Simulation summary

## CaAu2AgZn2 [P-3m1], -2% biaxial strain in the (0001) plane
DFT-PBEsol results
computed band gap: 0.00 eV

## Ca2AuSb [Fm-3m], on the lattice of Sr2AuSb
WC results
remark: doubtful: the gap is so narrow that the bands may be crossed or inverted
computed band gap: 0.13 eV

## Ba2SrInC [P4/mmm]
DFT (LDA) results
computed band gap: 0.00 eV

## calcium pyroantimonate (Ca2Sb2O7) [C2/m]
DFT (r2SCAN) results
computed band gap: 3.14 eV
measured: Ca2Sb2O7 (Imma): band gap = 4.02 eV

## AgPd2Sn [P4/mmm]
PBEsol+DMFT results
computed band gap: 0.00 eV

## rutile magnesium fluoride
DFT (LDA) results
computed band gap: 6.75 eV
measured: band gap = 12.2 eV

## NbAg4 [I4/m], on the lattice of NbPd4
hybrid DFT (HSE06) results
computed band gap: 0.00 eV

## MnZn6CoN2 [I4/mmm]
PBEsol+SOC results
remark: doubtful
computed band gap: 0.00 eV

## LuMoO4Br [P-1], -1.6% uniaxial strain along [001]
DD-RSH-CAM+SOC results
computed band gap: 4.13 eV

## CdZn3Se4 [R3m], +2.4% biaxial strain in the (11-20) plane
r²SCAN-L results
computed band gap: 0.88 eV
measured: CdZn3Se4 (alloy, F-43m): band gap = 2.46 eV (film, 15 K, photoluminescence)

## Y2AlGaN4 [C2/m]
DD-RSH-CAM results
computed band gap: 2.35 eV

## Ag2In2STe3 [C2], at 1.5 GPa
DFT-PBEsol results
computed band gap: 0.17 eV

## magnesium sulphate (MgSO4) [I-4], -1% uniaxial strain along [001]
B1WC results
computed band gap: 7.45 eV

## Y2AuIn [P4/mmm]
DFT-PBEsol results
computed band gap: 0.00 eV

## Ta5NbAs2P4 [P1]
DFT-PBEsol results
computed band gap: 0.00 eV

## InCu [Cmcm]
HSE12+SOC results
computed band gap: 0.00 eV

## RbInC2O6 [R-3]
hybrid DFT (HSE06) results
computed band gap: 5.31 eV

## WMo3Se4Te4 [P3m1]
rVV10 results
computed band gap: 0.44 eV

## Ni5AuSn6 [R-3], -1.5% biaxial strain in the (0001) plane
DFT-PBEsol results
computed band gap: 0.00 eV

## SrCa2As2 [P-3m1]
r²SCANh results
computed band gap: 2.38 eV

## Pb2IrO3 [Immm]
DFT (r2SCAN) results
computed band gap: 0.00 eV

## CsMgBeCl5 [P1]
MS2 results
computed band gap: 5.99 eV

## Pd2CuAs [Fm-3m]
DFT (r2SCAN) results
computed band gap: 0.00 eV

## CdSc2O4 [Fd-3m]
DFT-PBEsol results
computed band gap: 2.83 eV